Calculated properties

Formula  Space group  Case  Theory  Remark  Result  measured
Mg3Be8Al6Ge2N16  P-3m1  -  r²SCAN, without spin-orbit coupling, averaged at 300 K  -  mean hole effective mass m_h* 1.93 m_e  -
manganochromite (manganese chromite)  -  (1 0 0) surface plane  r2SCAN  on (100), next to Cr and O  r²SCAN barrier height E_b for dissociative chemisorption of gaseous H2 0.89 eV; E_a(H2* dissociation, r2SCAN) 1.06 eV; energy of the H2 dissociation transition state with the r2SCAN functional 0.89 eV; energy of dissociatively adsorbed H2 with adjacent fragments, using the r²SCAN functional 0.45 eV  -
NiCuZnSn  F-43m  -  r2SCAN  -  shear modulus μ 26 GPa; E-modulus 74 GPa  -
ordered MgSe0.5S0.5  #62  -  TDDFT on the F centre (PBE0, in an embedded cluster)  -  mean F-band absorption energy E_abs from time-dependent DFT 3.05 eV; TDDFT transition energy of the lowest F-center sub-band 2.56 eV; F-band splitting from TDDFT 0.90 eV  -
Ba3GeI2  C2/m  -  r2SCAN  -  volume 44.8 A^3/atom  Ba3GeI2 (Fddd): volume = 43.70 Å³/atom (diffraction)
Hf16C15  #166  -  r2SCAN  -  E_form -1.06 eV per atom  -
TaZnGa2  #119  (0 0 1) surface plane  r2SCAN  -  specific surface energy 1.66 J/m²  -
Ni(OH)2  P-3m1  scheme: MBD-FI, parts: layers  HSE06+TS (on r²SCAN+U+rVV10's structures)  -  interlayer binding energy at the HSE06+TS level 50.5 meV/Å²  -
Ta3VSb12O32  #1  -  HSE06  -  calculated energy gap 3.20 eV  -
Li4Cu2AlSn2BS10  #17  -  DD-r²SCANH with spin-orbit coupling  -  calculated energy gap 2.87 eV  -
NaRh3O6  #63  -  r2SCAN  -  incompressibility 65 GPa  -
Ti(SO4)(OH)2  #14  -  HSE06  -  calculated energy gap 4.69 eV  -
Mg3WO6  #148  -  a fit to the RPA's screening (on r²SCAN's bands)  -  range-separation parameter μ 1.38 Å⁻¹  -
CaVSiO4  #62  -  r2SCAN  -  shear modulus μ 53 GPa; E-modulus 139 GPa  -
LaInSe  #129  -  r²SCAN+rVV10  -  total magnetic moment per atom 0.00 μB per atom  -
MnTaN2  #63  (0 1 0) surface plane  r²SCAN+rVV10  -  workfunction 4.37 eV  -
CaLa2Co2Si3O12  #142  -  r²SCAN+U  -  shear modulus μ 69 GPa; E-modulus 181 GPa  -
CuHgPS4  Pna21  -  HSE06  -  calculated minimum direct band gap 1.93 eV; calculated band gap in the presence of spin-orbit coupling 1.93 eV  -
NaBiS2  Ccc2  -  r2SCAN  -  incompressibility 39 GPa  -
Ac2CoSi  #160  -  optB86b-vdW  -  E_form -0.39 eV per atom  -
Th2Ir2In  #65  -  r2SCAN  -  E_form -0.92 eV per atom  -
Rb2KHgInTeS3  P21/c  -  r2SCAN  -  E_form -1.04 eV per atom  -
Li2BiTaO6  #7  (0 1 0) surface plane  band alignment in G0W0 (on r²SCAN's bands)  a learned potential puts a cut that couldn't be used 0.26 J/m² lower  quasiparticle ionisation energy (IE) from G_0W_0 8.82 eV; G0W0 electron affinity of the most stable surface 5.96 eV  -
Sr3SiO  Pnma  -  HSE06  -  calculated minimum direct band gap 0.70 eV; calculated band gap in the presence of spin-orbit coupling 0.70 eV  optical gap = 0.84 eV (from a Tauc plot for a direct gap, at room temperature, by diffuse reflectance, on a pressed powder), band gap = 0.84 eV (powder, diffuse reflectance)
ScMoGe  #139  -  r2SCAN  -  density ρ 6.70 g/cm^3; E_hull (compound itself excluded from the hull) 37 meV per atom; cohesive energy per atom 5.09 eV per atom; total density of states (TDOS) at E_F 0.64 per eV per atom  -
Ti29N30  #83  -  r2SCAN  -  volume 9.6 A^3/atom  -
ordered MoSe0.5S1.5  #156  -  HSE06+D3  -  volume 17.1 A^3/atom  -
Co3Be2Si  #164  -  r²SCAN, from the Fermi surface  -  average Drude plasma frequency 5.30 eV  -
magnesium tin nitride  #141  -  r²SCAN+rVV10  -  total magnetic moment per atom 0.00 μB per atom  -
Zr3In2N2  R-3m  -  r2SCAN  -  E_form -1.18 eV per atom  -
TlBa4InTa2O12  P4/m  (110) surface  r2SCAN  -  specific surface energy 1.24 J/m²  -
HoMoO4Cl  #12  (3 1 -1) surface plane  r2SCAN  -  specific surface energy 0.48 J/m²  -